PET-OMat-S (machine-learned potential) gives ilmenite-type MnNiO3 (R-3) (-3% biaxial strain in the (0001) plane) a lowest zone-centre optic mode frequency (negative when imaginary) of 190.1 cm^-1.

hybrid DFT (HSE06) gives the lanthanum aluminum selenide LaAlSe2 (Pmn21) an E_form of -1.51 eV/atom.

DFT (PBEsol) predicts that the strontium lead sulfide Sr3PbS4 (Pm-3m) has a bulk modulus K of 55 GPa.

DFT (PBEsol) gives ScCuTe2 (P-421m) a Hill-averaged shear modulus G_H of 29.88 GPa, a Young's modulus (Voigt–Reuss–Hill average) of 76.13 GPa, a stiffness matrix element C11 of 80.84 GPa, a stiffness matrix element C12 of 39.85 GPa and a stiffness matrix element C13 of 45.99 GPa.

hybrid DFT (HSE06) gives TlO3Cl (R3m) (remark: doubtful: it relaxed to a cell whose proportions differ from the given one's by over 8%) a calculated minimum vertical band gap of 5.728 eV.

rVV10 predicts that the zirconium molybdenum sulfide ZrMoS4 (Pm) (biaxial ε_∥ = +3%, (001) plane) has a lowest zone-centre optic mode frequency (negative when imaginary) of 98.61 cm^-1.

PET-OMat-S (machine-learned potential) predicts that Heusler GaMnCo2 (Fm-3m) (remark: without LO-TO splitting) has a highest optical phonon frequency at Γ of 260 cm^-1. When GaMnCo2 (Fm-3m) is measured, the highest zone-centre phonon is 260 cm⁻¹ (film, room-temperature infrared reflectance and transmittance).

DFT (LDA) predicts that intermetallic Nb2CrCu (Fm-3m) has an E_form of 0.18 eV/atom.